When an ultrathin sheet of CrSe2 (bilayer, 0° twist, Se atop Cr) is calculated with rVV10, the theoretical energy gap is 0.0 eV. When a sheet of Ga2TeSe (two layers, turned 180°, Se over a hollow) is calculated with DFT-LDA, the theoretical energy gap is 0.8 eV. We ran non-SCC DFTB+LJ (tight binding) on an ultrathin sheet of MoS2 (2L, θ = 180°, S atop Mo) and found that its theoretical energy gap is 2.0 eV. We ran HSE06@PBE on In2AlGaP4 (Pm) (1 + 1 superlattice) and found that its theoretical energy gap is 1.6 eV. In experiments on Al0.25Ga0.25In0.5P (alloy, F-43m), the band gap is 2.25 eV (disordered alloy, at direct-indirect crossover composition). When low-cristobalite GaPO4 is calculated with HSE06@PBE, the theoretical energy gap is 6.7 eV. In the lab, GaPO4 (P3121) shows a band gap of 7.1 eV. When low-cristobalite AlPO4 (C2221) is calculated with DFT (r2SCAN), the theoretical energy gap is 6.4 eV. Experiment gives AlPO4 (phase not stated) an optical gap of 8.1 eV. When wurtzite AlN (P63mc) is calculated with GW (G0W0 from PBE), the theoretical energy gap is 5.8 eV. Experiment gives it a band gap of 6.02 eV (298 K, direct). We ran DFT (r2SCAN) on Ta2NbVC4 (P-6m2) (1 + 1 superlattice) and found that its theoretical energy gap is 0.0 eV.